First-principles data

Task: estimate the vdW-DF2 result for In$_{3}$SbTe$_{2}$ (Immm, orthorhombic) (P = 1.5 GPa).
Answer: volume 33.0 Å3/atom

Q: What does rigid-ion Morse (force field) give for rock-salt SrO (Fm-3m) (-1.2% biaxial strain in the (110) plane)?
A: The volume is 16.8 Å3/atom.
As measured, unstrained SrO (Fm-3m) has a volume of 17.01 Å³/atom (diffraction).